DFT results

At the PBEsol level, rhombohedral scandium indium nitride (Sc₃InN₄) [R3̄m, no. 166] shows a unit-cell parameter a of 3.202 Å, a lattice parameter c of 31.04 Å, a mass density of 5.526 g cm⁻³, an average nearest-neighbor distance ⟨dNN⟩ of 2.243 Å and a shortest interatomic contact of 2.223 Å.

According to PBE0@PBE, the (100) surface of ZnCl2 [Pna21] (12.8 Å film) has a computed band gap Eg of 5.5 eV.

At the PBEsol level, rhombohedral Rh-Pt compound RhPt (101̄0) [R3̄m, no. 166] (3.9 Å film) shows an average nearest-neighbor distance ⟨dNN⟩ of 2.624 Å, a film thickness (nucleus to nucleus) of 2.830 Å and a shortest interatomic contact of 2.556 Å.

At the MACE-MPA-0 (machine-learned potential) level, hexagonal Mg-Au-Al compound MgAu₂Al [P6₃/mmc, no. 194] shows a lowest optical phonon frequency at Γ (imaginary shown as negative) of 36.43 cm-1.

At the r2SCAN+D3(BJ) level, a sheet of InTe [P-6m2] (2 layers) shows an ionisation energy of 5.3 eV.

At the LDA level, a two-dimensional structure of cadmium(II) iodide (CdI₂) (under +1% of biaxial strain in its plane) shows an ionisation energy of 6.5 eV.

At the PBE level, monoclinic B₂NP [Cm, no. 8] shows a unit-cell parameter a of 10.10 Å, a lattice parameter b of 5.809 Å and a lattice parameter c of 5.926 Å.

According to LDA, the (001) surface of monoclinic ZrO2 [P21/c] (5.2 Å film) has an ionisation energy of 7.4 eV.

According to r2SCAN, the (100) surface of TaNbAsP [Imm2] (5.1 Å film) has a work function Φ of 4.7 eV.

According to LAK, α-lead(II) fluoride (010) [Pnma, no. 62] (3.9 Å film) has an electron affinity (EA) of 1.9 eV.

According to PBE+D3(BJ), a Cl_S center in demicheleite-(I) (bismuth sulfide iodide) [Pnma, no. 62] (1 in 8) (remark: doubtful) has a cell spin magnetic moment of 0.272 Bohr magnetons and a largest on-site spin moment of 0.040 Bohr magnetons.

At the LDA level, hexagonal Ni-Fe compound NiFe (112̄0) [P6̄m2, no. 187] (8.6 Å film) shows a work function Φ of 4.6 eV.

According to MACE-MPA-0 (machine-learned potential), Ni6AsP2 [P-6] has a formation energy per atom of -0.4 eV atom⁻¹.

According to PBE, the (100) surface of Ti4CN [C2/m] (8.9 Å film) has a work function Φ of 3.8 eV.

At the PBE+D3(BJ) level, a neutral Se_S center in trigonal Ga₄TeSe₂S [P3m1, no. 156] (32-atom cell) shows an average displacement of first-nearest-neighbor atoms away from the defect site of 0.050 Å and a greatest distance moved by any host atom of 0.050 Å.

At the MACE-MPA-0 (machine-learned potential) level, cubic Cu-Ni compound Cu₃Ni [Pm3̄m, no. 221] shows a cell volume per atom of 12 Å³/atom.

At the PBEsol level, the (110) surface of tetragonal yttrium scandium nitride (YSc₄N₅) [I4/mmm, no. 139] (6.9 Å film) shows a work function Φ of 3.3 eV.

At the PBEsol level, a neutral In vacancy (site 2 of 3) in In6P3As2Sb [P-4m2] (24-atom cell) shows an average displacement of first-nearest-neighbor atoms away from the defect site of -0.504 Å and a greatest distance moved by any host atom of 1.154 Å.

At the HSE06@PBE level, a neutral In_Ga center in orthorhombic indium gallium phosphide (In₂GaP₃) [Imm2, no. 44] (30-atom cell) shows a computed largest Eg near the Fermi energy of 1.581 eV and a computed HOMO-LUMO energy gap ΔEHL of 1.581 eV.

According to HSE06, a neutral V_Si center (site 1 of 11) in monoclinic GeSi₁₁ [Cm, no. 8] (36-atom cell) (remark: doubtful) has a cell spin magnetic moment of 2 Bohr magnetons and a largest on-site spin moment of 0.203 Bohr magnetons.

At the SevenNet-l3i5 (machine-learned potential) level, corundum-type indium(III) oxide (0001) (4.9 Å film) shows a surface energy γ of 1.0 J/m2.

According to r2SCAN, orthorhombic gallium aluminum antimonide (GaAl₄Sb₅) [Imm2, no. 44] has a cell volume per atom of 29 Å³/atom.

At the PBE+D3 level, rhombohedral BAlP₂ (112̄0) [R3m, no. 160] (7.0 Å film) shows an electron affinity (EA) of 4.6 eV.

At the PBEsol level, the (100) surface of orthorhombic titanium nickel silicide (TiNiSi₂) [Pmmn, no. 59] (5.8 Å film) shows a work function Φ of 4.6 eV.

At the PBEsol level, a neutral Scᵢ center in hexagonal scandium monotelluride (ScTe) [P6₃/mmc, no. 194] (32-atom cell, Te-rich) shows a ΔEf of 4.6 eV.

According to LDA, a Pt_Li center (site 2 of 3) in monoclinic Li₂MnO₃ (1 in 12) has a computed largest Eg near the Fermi energy of 0.735 eV and a computed HOMO-LUMO energy gap ΔEHL of 0.022 eV. Experiment gives undoped Li2MnO3 (C2/m) a band gap of 2.17 eV (powder, diffuse reflectance).

According to PBEsol, tetragonal Ni-In compound NiIn₂ (100) [I4/mcm, no. 140] (9.5 Å film) has a computed band gap Eg of 0.0 eV.

At the r2SCAN level, an Au_Pd center in cubic cesium palladium fluoride (Cs₂PdF₆) [Fm3̄m, no. 225] (1 in 4) shows a computed largest Eg near the Fermi energy of 0.928 eV and a computed HOMO-LUMO energy gap ΔEHL of 0.868 eV.

At the SevenNet-0 (machine-learned potential) level, monoclinic molybdenum chromium silicide (MoCrSi₂) [P2₁, no. 4] shows a cell volume per atom of 13 Å³/atom.

According to SCAN, hexagonal niobium lead sulfide (NbPbS₂) [P6₃/mmc, no. 194] (remark: doubtful) has an electronic DOS in a window of about ±0.4 eV centered on the Fermi energy of 0.327 states/eV per atom.

At the PBEsol level, a neutral V_Mg center (site 1 of 2) in trigonal magnesium cadmium zinc selenide (Mg₂CdZn₃Se₆) [P3m1, no. 156] (36-atom cell, from the pure elements) shows a ΔEf of 4.8 eV.

At the B3LYP level, monoclinic zirconium tin sulfide (ZrSnS₄) [P2/m, no. 10] shows a computed band gap Eg of 1.1 eV.